compound & space group & case & theory & remark & result & experimental value \\
\hline
WS₂ & P6₃/mmc & -3% biaxial strain in the (0001) plane & PBE+D3(BJ) & - & volume 16.6 Å³/atom & unstrained WS2 (P63/mmc): volume 17.68 Å³/atom (diffraction) \\
Li2Ca2SbAs & Pmm2 & -1.2% uniaxial strain along [100] & GGA-PBE & - & density of states within about 0.2 eV of the Fermi level 0.229 states/eV per atom; energy relative to the unstrained cell 0.900 meV/atom; uniaxial stress, positive in tension -0.716 GPa & - \\
A15 V3Pb & Pm-3n & +1.6% uniaxial strain along [111], other dimensions held & SCAN & - & density of states within about 0.2 eV of the Fermi level 1.152 states/eV per atom & - \\
ordered NiGe₀.₅Si₀.₅ & Pmc2₁ & +2.25% shear strain between [001] and [010] & LDA & - & mean distance to the nearest neighbour 2.272 Å; shortest distance from Si to its first shell of neighbours 2.235 Å; longest distance from Si to its first shell of neighbours 2.746 Å & - \\
BiNbO₄ & Cmmm & - & GGA-PBE & - & hole mass (harmonic mean over directions) 0.381 m_e & - \\
Fe₆PtAu & P4/mmm & -0.75% uniaxial strain along [110] & GGA-PBEsol & - & volume 12.6 Å³/atom & - \\
ordered Ga₀.₅Al₀.₅As & P3m1 & P3m1 order with 33% unlike pairs & LDA & doubtful: it includes the strain energy of another functional's geometry & formation energy -0.40 eV/atom & - \\
YAlIn₂N₄ & Pmm2 & - & GGA-PBE & - & calculated smallest direct gap 0.366 eV & - \\
SnGeSiN₄ & Pm & +1% uniaxial strain along [100] & GGA-PBEsol & - & longest distance from Ge to its first shell of neighbours 1.887 Å; mean transverse strain -0.255 % & - \\
A15 Cr₃Ir & - & - & GGA-PBEsol & - & density of states within about 0.2 eV of the Fermi level 1.480 states/eV per atom & - \\
ordered Sn₀.₅Ge₀.₂₅Si₀.₂₅ & Pmm2 & +1% biaxial strain in the (001) plane & GFN1-xTB (tight binding) & - & volume 27.8 Å³/atom & - \\
Ag₃VO₄ & C2/c & -2.25% biaxial strain in the (001) plane & r²SCAN & - & strain normal to the (001) plane 2.590 % & - \\